Simulation summary

* Hf2Cd [I4/mmm]: r2SCAN meta-GGA min. optical phonon freq. at Γ (imag. as negative) 88.01 cm^-1
* sodium tantalum niobium oxide Na3TaNb2O9 [P-3m1, trigonal], biaxially strained by +3% in the (0001) plane: vdW-DF-C09 calculated bandgap energy 1.46 eV
* W2SeO9 [Cmmm, orthorhombic]: PET-OMAD-S (machine-learned potential) G_VRH 113.6 GPa, isotropic Young's modulus in the Voigt–Reuss–Hill (VRH) scheme 276.5 GPa
* hcp silver [P6_3/mmc, hexagonal], biaxially strained by +1.2% in the (10-10) plane: SCC-DFTB (tight binding) min. optical phonon freq. at Γ (imag. as negative) 38.52 cm^-1
* 39R-silicon carbide, biaxially strained by +3% in the (0001) plane: GFN1-xTB (tight binding) calculated bandgap energy 2.10 eV [lab value: unstrained SiC (phase not stated): band gap 3.2 eV]
* palmierite-type Ba3Nb2O8, +5.4% [0001]/[1-100] shear strain: WC calculated bandgap energy 4.54 eV
* ScGaP2O8 [P-4, tetragonal]: revPBE ΔH_f -2.34 eV per atom
* Zn2N [R-3m]: r2SCAN+D3(BJ) average DOS within approximately ±0.2 eV of the Fermi level 0.257 states/eV per atom, mean magnitude of the group velocity on the Fermi surface 7.309 10⁵ m/s
* Heusler MnCo2Si [Fm-3m, cubic]: DFT (PBEsol) elastic-constant Debye temperature T_D 593.1 K [lab value: Debye temperature 520 K (calorimetric, low-temperature specific heat)]
* ordered Ge0.25Si0.75 [Pmn2_1, orthorhombic], biaxially strained by +1.5% in the (001) plane: DFT (PBEsol) a-axis lattice constant 3.940 Å, lattice parameter b 7.883 Å, cell length c 5.412 Å, calculated density 3.100 g/cm³, mean nearest-neighbour (NN) spacing 2.375 Å, shortest Ge–X distance (X in the first shell) 2.404 Å
* ordered Mg0.25Cd0.25Zn0.5O [C2, monoclinic], ordered C2 structure: MACE-MPA-0 (machine-learned potential) volume per atom 14.0 Å³ per atom
* Cu2GeO2 [C2/c, monoclinic]: DFT (PBE) G_VRH 25.57 GPa, isotropic Young's modulus in the Voigt–Reuss–Hill (VRH) scheme 66.83 GPa, VRH Poisson's ratio 0.307, polycrystalline longitudinal sound velocity 3.991 km/s, transverse acoustic velocity v_T in polycrystalline form 2.107 km/s
* Fe4Co3Ni [Cmmm]: MACE-MPA-0 (machine-learned potential) B_0 196 GPa
* Pt2NiAg2Cu7 [Pmmm]: MACE-MPA-0 (machine-learned potential) volume per atom 13.6 Å³ per atom
* Ti2Nb2CN3 [I4/mmm], +3.6% shear strain between [110] and [001]: DFT-LDA average DOS within approximately ±0.2 eV of the Fermi level 0.407 states/eV per atom, elastic strain energy 6.432 meV per atom, stress in shear 5.679 GPa
* gallium aluminum antimonide Ga2AlSb3 [P3m1, trigonal], ordered P3m1 structure with 17% unlike-atom pairs: r2SCANh calculated bandgap energy 0.89 eV
* magnesium cadmium zinc oxide MgCdZn4O6 [P2/m, monoclinic], biaxially strained by +1.6% in the (001) plane: r2SCAN meta-GGA a-axis lattice constant 5.443 Å, lattice parameter b 3.117 Å, cell length c 7.424 Å, calculated density 6.515 g/cm³, mean nearest-neighbour (NN) spacing 2.149 Å, shortest Mg–X distance (X in the first shell) 2.171 Å
* Pb3SO6 [P21/m]: rev-vdW-DF2 ΔH_f -1.48 eV per atom [lab value: formation enthalpy -1373.1 kJ/mol, or -1.4231 eV/atom (298 K)]
* TiTaCo6 [P4/mmm], +3.38% shear strain between [110] and [001]: DFT (PBEsol) average DOS within approximately ±0.2 eV of the Fermi level 1.080 states/eV per atom
* GaAlN2 [P3m1]: DFT (PBEsol) directional harmonic mean hole mass ⟨1/m_h*⟩⁻¹ 0.666 m₀
* ordered CoNiGe0.5Si1.5 [Pm, monoclinic]: DFT (PBE) ΔH_f -0.45 eV per atom
* 2H-CuGaO2 [P63/mmc], -1.5% biaxial strain in the (0001) plane: DFT (PBE) a-axis lattice constant 2.976 Å, cell length c 11.64 Å, calculated density 6.147 g/cm³, mean nearest-neighbour (NN) spacing 1.908 Å, shortest Cu–X distance (X in the first shell) 1.875 Å, maximum first-shell Cu–neighbour separation r_max 1.875 Å [lab value: unstrained CuGaO2 (R-3m): density 6.034 g/cm³ (X-ray)]
* strontium titanate (SrTiO3) [P4mm, tetragonal]: GW (G0W0 from PBE) calculated bandgap energy 3.40 eV [lab value: SrTiO3 (Pm-3m): band gap 3.2 eV (298 K)]
* SrCaTiSnO6 [I-4, tetragonal], -1.5% (100) biaxial strain, out-of-plane dimension fixed: DFT (PBE) mean nearest-neighbour (NN) spacing 2.071 Å, shortest Sr–X distance (X in the first shell) 2.563 Å, maximum first-shell Sr–neighbour separation r_max 3.068 Å
* hexagonal diamond Si [P63/mmc], -0.75% biaxial strain in the (0001) plane: SCC-DFTB (tight binding) min. optical phonon freq. at Γ (imag. as negative) 125.1 cm^-1
* calcium ruthenium trioxide (CaRuO3) [Cmcm, orthorhombic]: DFT (PBEsol) average DOS within approximately ±0.2 eV of the Fermi level 0.670 states/eV per atom
* ZrSn3S8 [R-3m], +0.8% uniaxial strain along [0001]: r2SCAN+D3(BJ)-ATM volume per atom 23.5 Å³ per atom
* TlCuSnN2 [P-4m2]: DFT-LDA ΔH_f 0.58 eV per atom
* ScGaB2N4 [P-42m], +1.6% uniaxial strain along [110], other dimensions held: SCAN directional harmonic mean hole mass ⟨1/m_h*⟩⁻¹ 1.275 m₀, elastic strain energy 2.524 meV per atom, applied uniaxial stress (σ > 0 for tension) 5.657 GPa
* platinum gold cadmium germanide Pt2Au2CdGe [P-6m2, hexagonal], at a pressure of 4.5 GPa: PW91 calculated bandgap energy 0.00 eV
* NbReSSe3 [P3m1]: DFT-LDA volume per atom 19.3 Å³ per atom
* HP3-silicon disulfide, biaxially strained by +0.75% in the (001) plane: PBE+D3(BJ) (remark: without LO-TO splitting) highest phonon wavenumber at q = 0 (without LO–TO splitting) 549 cm^-1 [lab value: unstrained SiS2 (bulk chain structure of edge-sharing tetrahedra, Ibam): highest zone-centre phonon 630 cm⁻¹ (Raman)]